{"compound": "In2RhLa6", "space_group": "P-62m", "method": "r2SCAN", "cell volume per atom [Å³ per atom]": 32}
{"compound": "Ac2NdRb3Te6", "space_group": "C2/m", "method": "r2SCAN+rVV10", "cell volume per atom [Å³ per atom]": 42}
{"compound": "GaNiCoSc2", "space_group": "Imm2", "method": "r2SCAN", "cell volume per atom [Å³ per atom]": 16}
{"compound": "In7Sn", "space_group": "Fm-3m", "method": "r2SCAN", "cell volume per atom [Å³ per atom]": 26}
{"compound": "AuCu2Zr3", "space_group": "P4mm", "method": "r2SCAN", "cell volume per atom [Å³ per atom]": 18}
{"compound": "AlCu2Y", "space_group": "P6_3/mmc", "method": "r2SCAN", "cell volume per atom [Å³ per atom]": 17}
{"compound": "NpTlLiCl6", "space_group": "P-31c", "method": "r2SCAN+U", "cell volume per atom [Å³ per atom]": 31}
{"compound": "Pt2Pd8V", "space_group": "C2/m", "method": "r2SCAN", "cell volume per atom [Å³ per atom]": 15}
{"compound": "Ti2NiPdGe2", "space_group": "Pm", "method": "r2SCAN", "cell volume per atom [Å³ per atom]": 16}
{"compound": "GaCo2Dy6", "space_group": "Immm", "method": "r2SCAN", "cell volume per atom [Å³ per atom]": 24}
{"compound": "Bi4AuPd", "space_group": "I4/mcm", "method": "r2SCAN+rVV10", "cell volume per atom [Å³ per atom]": 25}
{"compound": "Pt3CaB", "space_group": "P4mm", "method": "r2SCAN", "cell volume per atom [Å³ per atom]": 16}
{"compound": "AgCu4Pd15", "space_group": "P4/mmm", "method": "r2SCAN", "cell volume per atom [Å³ per atom]": 14}
{"compound": "Na2S2O6", "space_group": "P-31m", "method": "r2SCAN", "cell volume per atom [Å³ per atom]": 14}
{"compound": "VPtGa", "space_group": "P21/m", "method": "r2SCAN", "cell volume per atom [Å³ per atom]": 15}
{"compound": "Cu4Gd4K2S9", "space_group": "C2/m", "method": "r2SCAN", "cell volume per atom [Å³ per atom]": 22}
{"compound": "UIn2Cl6", "space_group": "P2_1/c", "method": "r2SCAN+U", "cell volume per atom [Å³ per atom]": 34}
{"compound": "Ca3Ni3Ga", "space_group": "Cmcm", "method": "r2SCAN", "cell volume per atom [Å³ per atom]": 20}
{"compound": "InScY2S6", "space_group": "R3", "method": "r2SCAN", "cell volume per atom [Å³ per atom]": 23}
{"compound": "Ca2YbSe3", "space_group": "P-3m1", "method": "r2SCAN+rVV10", "cell volume per atom [Å³ per atom]": 25}
{"compound": "SrI2 (strontium iodide)", "space_group": "Pbca", "method": "r2SCAN+rVV10", "cell volume per atom [Å³ per atom]": 41, "measured": "volume 41.18 Å³/atom (diffraction)"}
{"compound": "AlTlTe2", "space_group": "I4/mcm", "method": "r2SCAN+rVV10", "cell volume per atom [Å³ per atom]": 31}
{"compound": "TiCaGe3", "space_group": "P6_3/mmc", "method": "r2SCAN", "cell volume per atom [Å³ per atom]": 20}
{"compound": "LaPdSn3", "space_group": "Pmn21", "method": "r2SCAN", "cell volume per atom [Å³ per atom]": 26}
{"compound": "LaRuGa", "space_group": "P4/nmm", "method": "r2SCAN", "cell volume per atom [Å³ per atom]": 23}
{"compound": "Cu4Nb3Si4", "space_group": "Immm", "method": "r2SCAN", "cell volume per atom [Å³ per atom]": 14}
{"compound": "CsW3Br3Cl4", "space_group": "P-31c", "method": "r2SCAN+U+rVV10", "cell volume per atom [Å³ per atom]": 29, "measured": "CsW3Br3Cl4 (P31c): volume 29.44 Å³/atom (diffraction)"}
{"compound": "In3Pd12Co", "space_group": "P4/mmm", "method": "r2SCAN", "cell volume per atom [Å³ per atom]": 16}
{"compound": "Co2PdPtGe2", "space_group": "P4mm", "method": "r2SCAN", "cell volume per atom [Å³ per atom]": 14}
{"compound": "AlPO4 (aluminium phosphate)", "space_group": "P6_3mc", "method": "r2SCAN", "cell volume per atom [Å³ per atom]": 18, "measured": "AlPO4 (P3221): volume 12.88 Å³/atom (298 K, diffraction)"}
{"compound": "Rb2SBr6", "space_group": "Fm-3m", "method": "r2SCAN+rVV10", "cell volume per atom [Å³ per atom]": 31}
{"compound": "Cr3AlMn2Se8", "space_group": "R-3m", "method": "r2SCAN", "cell volume per atom [Å³ per atom]": 22}